Calculated properties

SCAN gives LiAlSe2 in I-42d (-0.8% uniaxial strain along [100]) a computed bandgap of 3.53 eV. Experiment gives unstrained LiAlSe2 (Pna21) a band gap of 3.6 eV (powder, optical band gap).
PBEsol predicts that cubic AlP in F-43m, cubic (using the AlAs cell parameters) has a computed bandgap of 1.64 eV. As measured, unstrained AlP (F-43m) has a band gap of 2.5 eV.
CAM-B3LYP predicts that famatinite-type In0.75Ga0.25As (-3% axial strain in the [001] direction) has a computed bandgap of 2.53 eV. As measured, unstrained In0.75Ga0.25As (alloy, F-43m) has a band gap of 0.57 eV (13 K, photoluminescence).
AK13 gives CrGaB2O6 in R-3 (+2.25% uniaxial strain along [0001]) a computed bandgap of 2.85 eV.
LDA predicts that tetragonal NbRhAuZn in I-4m2, tetragonal has a computed bandgap of 0.00 eV.
vdW-DF-cx gives orthorhombic CH3Cl3Sn in Pnma, orthorhombic (P = 2 GPa) a computed bandgap of 3.77 eV.
OFR2 predicts that CaLaLiIn in P-43m has a computed bandgap of 0.00 eV.
r²SCAN+rVV10 predicts that monoclinic Sn2MnSe3S3 in Cm, monoclinic (+0.5% equibiaxial strain in (001)) has a computed bandgap of 0.25 eV.
HSE06 predicts that monoclinic CaCd5Se6 in C2/m, monoclinic has a computed bandgap of 1.12 eV.
BLYP gives tetragonal Ba2Nb5O9 in P4/mmm, tetragonal (+2.25% equibiaxial strain in (100)) a computed bandgap of 0.00 eV.
HSEsol predicts that monoclinic CaGe4O9 in C2, monoclinic has a computed bandgap of 5.04 eV.
DD-r²SCANH gives C4H3N3 in Pc (+3% uniaxial strain along [001]) a computed bandgap of 7.29 eV.
PBEsol predicts that CoIrSb2O8 in P-1 (-1.5% biaxial strain in the (010) plane) has a computed bandgap of 0.00 eV.
BEEF-vdW predicts that Co4Ni in Immm has a computed bandgap of 0.00 eV.
HSE12s gives Sr3Ca3Pb10 in C2 a computed bandgap of 0.00 eV.
r2SCAN predicts that Ca4Se3 in R-3m (+0.5% biaxial strain in the (11-20) plane) has a computed bandgap of 0.00 eV.